ZnSnO2 (P4mm) by PBEsol+D3(BJ) => cell volume per atom 15.5 Å³/atom
NbTe2 (Pa-3) by PBEsol => cell volume per atom 26.0 Å³/atom; vs experiment: NbTe2 (C2/m): volume = 26.20 Å³/atom (diffraction)
half-Heusler TiFeTe by r2SCAN => cell volume per atom 16.7 Å³/atom
TiSiC2 (P63mc) by SevenNet-l3i5 (machine-learned potential) => cell volume per atom 11.9 Å³/atom
HfCrN2 (P-6m2) by PET-OMat-S (machine-learned potential) => cell volume per atom 9.9 Å³/atom
cubic cesium antimonide (Fm-3m), -3% axial strain in the [110] direction by PET-OMat-S (machine-learned potential) => cell volume per atom 50.6 Å³/atom
CsAu2Br3 (Cmcm) by PBE => cell volume per atom 36.3 Å³/atom
B2 nickel monoaluminide (Pm-3m), +2% axial strain in the [111] direction by PBE => cell volume per atom 12.2 Å³/atom; vs experiment: unstrained NiAl (Pm-3m): volume = 11.96 Å³/atom (diffraction)
O3-type sodium chromium disulfide (R-3m), (0001) biaxial strain, ε = -3% by MACE-MPA-0 (machine-learned potential) => cell volume per atom 17.5 Å³/atom; vs experiment: unstrained NaCrS2 (R-3m): volume = 17.67 Å³/atom (4 K, diffraction)
Cu2GaAl2 (P3m1), pressure: 4 GPa by PBEsol => cell volume per atom 14.0 Å³/atom
Ga5N2P3 (Imm2), pressure: 3 GPa by PET-OMat-S (machine-learned potential) => cell volume per atom 16.3 Å³/atom
BiSbS3 (R3m) by PBE+D3(BJ) => cell volume per atom 24.6 Å³/atom